Simulation summary

With RPBE, we obtain for KV2O4(IO3)3 (space group #46) (remark: it relaxed far from the starting structure) a formation energy per atom of -1.04 eV atom⁻¹. Calculations on B1 lithium chloride (on the r2SCAN structure) with QSGW yield a calculated E_g^dir of 10.59 eV. As measured, it has a band gap of 9.4 eV (NaCl structure). Calculations on fluorite-type strontium dichloride (space group #225) with vdW-DF3-opt2 yield a cell volume per atom of 27.8 Å³ per atom. Experimentally, it has a volume of 28.23 Å³/atom (diffraction). Calculations on gamma-cuprous iodide (space group #216) with optB88-vdW (remark: without LO-TO splitting) yield a top zone-centre optical mode of 125 1/cm. Experiment gives it a highest zone-centre phonon of 133 cm⁻¹ (single crystal, 80 K, Raman). Calculations on corundum-type V2O3 (space group R-3c) with rev-vdW-DF2 yield a longitudinal sound speed c_l of 8.18 km/s, a transverse sound velocity of 4.36 km/s and a Debye temperature of 673 K. Experimentally, it has a longitudinal speed of sound of 7.517 km/s (α-Al2O3 type (trigonal), single crystal, 273 K, Hill average, ultrasonic pulse), a transverse speed of sound of 4.058 km/s (α-Al2O3 type (trigonal), single crystal, 273 K, Hill average, ultrasonic pulse) and a Debye temperature of 621.3 K (α-Al2O3 type (trigonal), single crystal, 273 K, from elastic constants, from Hill average moduli, ultrasonic pulse). With PBE0, we obtain for HgCdSBr (space group Cmmm) a cell volume per atom of 28.4 Å³ per atom. Calculations on CsSmGeSe4 (space group #19) with LDA yield a unit-cell edge length a of 6.604 Å, a b-axis lattice constant of 6.929 Å and a unit cell dimension c of 17.846 Å. Measurements on it find a = 6.707, b = 7.067, c = 18.334 Å (298 K, diffraction, on the paper's own axes). With BEEF-vdW, we obtain for Heusler LiPd2Ge (space group #225) a longitudinal sound speed c_l of 4.25 km/s, a transverse sound velocity of 1.92 km/s and a Debye temperature of 255 K. In experiments on it, the Debye temperature is 244 K (from the heat capacity's T³ term, on a polycrystal). Calculations on MnAl2O4 spinel (space group Fd-3m) with r2SCAN0 yield a formation energy per atom of -3.06 eV atom⁻¹. In experiments on MnAl2O4 (Fd-3m), the formation enthalpy is -501.4 kcal/mol (spinel, 298 K). Calculations on hcp Re (space group P63/mmc) with RPBE yield a longitudinal sound speed c_l of 5.33 km/s, a transverse sound velocity of 2.88 km/s and a Debye temperature of 386 K. In the lab, Re (P63/mmc) shows a longitudinal speed of sound of 5.33 km/s (ultrasonic), a transverse speed of sound of 2930 m/s (hcp) and a Debye temperature of 430 K (calorimetric, low-temperature limit). Calculations on BaCu2GeS4 (space group #152) with r2SCANh yield a calculated VBM–CBM gap of 2.27 eV. When it is measured, the band gap is 2.49 eV (UV-vis diffuse reflectance). With r2SCAN+D4, we obtain for Cu2Sb (space group P4/nmm) a unit-cell edge length a of 3.974 Å and a unit cell dimension c of 6.036 Å. As measured, it has a = 4, c = 6.1 Å (Cu2Sb type). With r2SCANh, we obtain for α-elemental bismuth a cell volume per atom of 36.7 Å³ per atom. Experiment gives it a volume of 35.07 Å³/atom (78 K, diffraction). With vdW-DF2, we obtain for ordoñezite (zinc antimonate) a formation energy per atom of -1.46 eV atom⁻¹. Calculations on SrHI3O9 (space group #14) with r2SCANh yield a formation energy per atom of -0.88 eV atom⁻¹. With HSE06, we obtain for terbium orthovanadate (space group #141) a G_iso of 53.2 GPa, a polycrystalline elastic modulus E of 141 GPa, an isotropic Poisson's ratio of 0.329, an elastic stiffness coefficient c11 of 248 GPa, an elastic stiffness coefficient c12 of 45.4 GPa and an elastic stiffness coefficient c13 of 87.9 GPa. In experiments on it, the C11 is 240 GPa and the C12 is 55 GPa. Calculations on RbTi2(PO4)3 (space group R-3c) with PBE yield a cell volume per atom of 13.6 Å³ per atom. Measurements on it find a volume of 12.97 Å³/atom (295 K, diffraction). With revPBE, we obtain for rock-salt muriate of potash a zone-center TO phonon frequency of 106 1/cm. As measured, it has a zone-centre TO phonon of 142 cm⁻¹ (infrared reflectivity oscillator fit). Calculations on Ba4Ge3S9Cl2 (space group #173) with r2SCAN-L yield a unit-cell edge length a of 9.865 Å and a unit cell dimension c of 12.114 Å. In the lab, it shows a = 9.82, c = 12.054 Å (hexagonal). Calculations on B1 sodium bromide with HSEsol yield a cell volume per atom of 25.9 Å³ per atom. In experiments on NaBr (Fm-3m), the volume is 26.64 Å³/atom (diffraction). Calculations on β-iron disilicide with revPBE yield a unit-cell edge length a of 9.912 Å, a b-axis lattice constant of 7.802 Å and a unit cell dimension c of 7.850 Å. Experiment gives it a = 9.879, b = 7.799, c = 7.839 Å (on the paper's own axes). With B3LYP, we obtain for chalcopyrite copper gallium ditelluride an elastic stiffness coefficient c33 of 66.7 GPa, an elastic stiffness coefficient c44 of 34.1 GPa and an elastic stiffness coefficient c66 of 33.6 GPa. Calculations on chalcopyrite copper aluminium diselenide with optB86b-vdW yield a formation energy per atom of -0.62 eV atom⁻¹. Calculations on cubic perovskite potassium manganese trifluoride with r2SCANh yield a unit-cell edge length a of 4.172 Å. In the lab, it shows a = 4.185 Å (235 K, high-resolution time-of-flight neutron powder diffraction).